Simulation summary

full-Heusler SnHfNi2 | vdW-DF3-opt2 | lattice parameter along the a axis 6.234 angstrom; vs experiment: a = 6.237 Å (AlCu2Mn type, powder)
zinc blende mercury(II) telluride | hybrid DFT (HSE06) | lattice parameter along the a axis 6.564 angstrom; vs experiment: a = 6.46 Å (sphalerite, 298 K)
Cu2CeSi2 [I4/mmm] | r²SCANh | lattice parameter along the a axis 4.093 angstrom | lattice parameter c 9.886 angstrom; vs experiment: a = 4.1, c = 9.924 Å (ThCr2Si2 type, powder, 300 K, X-ray diffraction)
LiIn [Fd-3m] | AM05 | lattice parameter along the a axis 6.792 angstrom; vs experiment: a = 6.789 Å (NaTl type)
Ba2YCu4O8 [Cmmm] | r²SCAN0 | lattice parameter along the a axis 3.837 angstrom | b-axis length 27.291 angstrom | lattice parameter c 3.847 angstrom; vs experiment: a = 3.868, b = 27.15, c = 3.834 Å (11 K, diffraction, on the paper's own axes)
AuEuSb [P63/mmc] | revPBE | lattice parameter along the a axis 4.773 angstrom | lattice parameter c 8.541 angstrom; vs experiment: a = 4.669, c = 8.486 Å
monoclinic potassium chlorate(V) | DFT (r2SCAN) | lattice parameter along the a axis 4.661 angstrom | b-axis length 5.580 angstrom | lattice parameter c 6.916 angstrom; vs experiment: a = 4.657, b = 5.591, c = 7.099 Å (single crystal, single-crystal X-ray diffraction, on the paper's own axes)
Ru4CeP12 [Im-3] | rev-vdW-DF2 | lattice parameter along the a axis 8.073 angstrom; vs experiment: a = 8.038 Å (X-ray diffraction)
Cu3Au-type Rh3Hf | vdW-DF3-opt2 | lattice parameter along the a axis 3.915 angstrom; vs experiment: a = 3.916 Å (Cu3Au type)
scheelite-type europium(II) tungstate | r²SCANh | lattice parameter along the a axis 5.400 angstrom | lattice parameter c 11.842 angstrom; vs experiment: a = 5.411, c = 11.936 Å (scheelite type)
L12 Rh3Ti | rVV10 | lattice parameter along the a axis 3.879 angstrom; vs experiment: a = 3.823 Å (AuCu3 type, alloys with 73 to 80 at.% Rh)
AgTaO3 [R3c] | vdW-DF2 | lattice parameter along the a axis 5.689 angstrom | lattice parameter c 14.150 angstrom; vs experiment: a = 5.528, c = 13.716 Å (trigonal)
zinc blende gallium monophosphide [F-43m] | MS2 | lattice parameter along the a axis 5.459 angstrom; vs experiment: a = 5.451 Å (zincblende, 300 K)
Cu2CsI3 [Cmcm] | HSEsol | lattice parameter along the a axis 10.183 angstrom | b-axis length 13.161 angstrom | lattice parameter c 6.140 angstrom; vs experiment: a = 10.505, b = 13.147, c = 6.072 Å (diffraction, on the paper's own axes)
hexagonal close-packed technetium | RPBE | lattice parameter along the a axis 2.764 angstrom | lattice parameter c 4.422 angstrom; vs experiment: a = 2.741, c = 4.397 Å (hcp)
AlB2-type scandium diboride | DFT (PBE) | lattice parameter along the a axis 3.143 angstrom | lattice parameter c 3.523 angstrom; vs experiment: a = 3.15, c = 3.504 Å (single crystal, 213 K, single-crystal X-ray diffraction)
AuHf2 [I4/mmm] | optB86b-vdW | lattice parameter along the a axis 3.224 angstrom | lattice parameter c 11.586 angstrom; vs experiment: a = 3.231, c = 11.606 Å (diffraction)
scandium trichloride (ScCl3) [R-3] | r²SCAN0 | lattice parameter along the a axis 6.408 angstrom | lattice parameter c 18.423 angstrom; vs experiment: a = 6.384, c = 17.78 Å (BiI3 type)
Nb5Si3 [I4/mcm] | DFT (PBEsol) | lattice parameter along the a axis 6.549 angstrom | lattice parameter c 11.811 angstrom; vs experiment: a = 10.018, c = 5.072 Å (W5Si3 type)
zirconium tin carbide MAX phase | optB88-vdW | lattice parameter along the a axis 3.385 angstrom | lattice parameter c 14.610 angstrom; vs experiment: a = 3.358, c = 14.57 Å (211 MAX phase)
Bi2Ge3O9 [P63/m] | rev-vdW-DF2 | lattice parameter along the a axis 6.999 angstrom | lattice parameter c 9.994 angstrom; vs experiment: a = 7.006, c = 9.786 Å (diffraction)
cubic Laves phase Rh2Gd | BLYP | lattice parameter along the a axis 7.699 angstrom; vs experiment: a = 7.514 Å (MgCu2 type, Gd-rich sample)
delta-CsPbI3 [Pnma] | revTPSS | lattice parameter along the a axis 10.669 angstrom | b-axis length 4.856 angstrom | lattice parameter c 18.098 angstrom; vs experiment: a = 10.45, b = 4.796, c = 17.76 Å (295 K, diffraction, on the paper's own axes)
antimony sulfide bromide (SbSBr) [Pnma] | revPBE+D3 | lattice parameter along the a axis 8.098 angstrom | b-axis length 3.914 angstrom | lattice parameter c 9.551 angstrom; vs experiment: a = 8.26, b = 3.97, c = 9.79 Å (diffraction, on the paper's own axes)